First-principles data

copper metagermanate (CuGeO3) (C2/m) was studied in r2SCAN+U+rVV10, where its mean atomic volume equals 12.3 A^3/atom. In the lab, CuGeO3 (Pmma) shows a volume of 11.95 Å³/atom (diffraction). Within r2SCAN+rVV10, Mo12TiZr5O47Se (P1) is found to have a crystal density of 4.02 g/cc, an energy relative to competing phases of 57 meV/atom and an energy of cohesion of 6.15 eV per atom. Mn14Mg13O42 (R-3) was studied in r2SCAN+U, where its mean atomic volume equals 9.8 A^3/atom. Within DFT (r2SCAN), Ti9Na2N12 (C2/m) is found to have an E_f of -1.60 eV per atom. B20 osmium monosilicide was studied in DFT (r2SCAN), where its crystal density equals 13.46 g/cc, its energy relative to competing phases equals -2 meV/atom and its energy of cohesion equals 6.73 eV per atom. In the lab, OsSi (P213) shows a density of 13.71 g/cm³ (FeSi type). Within DFT (r2SCAN), the (201) surface of Sc3TiN4 (Cmmm) is found to have a surface energy σ of 1.35 J m-2. Within DFT (r2SCAN), ScTi2GeN2 (R-3m) is found to have a G-modulus of 123 GPa and an E-modulus of 304 GPa. Within DFT (r2SCAN), the (101) surface plane of SnPd (Pnma) is found to have a surface energy σ of 1.05 J m-2. The (0001) surface of Ir5Si4 (R-3m) was studied in DFT (r2SCAN), where its vacuum work function equals 5.53 eV. MnMg30CuO32 (P4/mmm) was studied in r2SCAN+U, where its crystal density equals 3.77 g/cc and its energy relative to competing phases equals 17 meV/atom. Within hybrid DFT (HSE06), Bi2CaSe4 (R-3m) is found to have a calculated minimum direct band gap of 1.31 eV. The (001) surface plane of V6Sc4C9 (P2/m) was studied in DFT (r2SCAN), where its surface energy σ equals 1.83 J m-2. Within hybrid DFT (HSE06), BeCd2HgO4 (Pmn2_1) is found to have a calculated minimum direct band gap of 1.28 eV and a calculated energy gap including spin-orbit interaction of 1.27 eV. Within DFT (r2SCAN), TiPbBa2O6 (Pc) (remark: no self-trapped carrier was found) is found to have a self-trapping energy of the electron polaron of 0.00 eV. Within r2SCAN+U, Mg4CuO5 (C2/m) is found to have a maximum atomic magnetic moment μ_max of 0.70 μ_B, a volume magnetization μ_0M of 0.00 T and an energy of the lowest non-ferromagnetic order relative to the ferromagnetic state of -3 meV per magnetic atom. Within G₀W₀@r2SCAN, PbCs2Te2 (Ibam) is found to have a calculated minimum direct gap minus fundamental gap from G0W0, excluding exciton binding of 0.00 eV.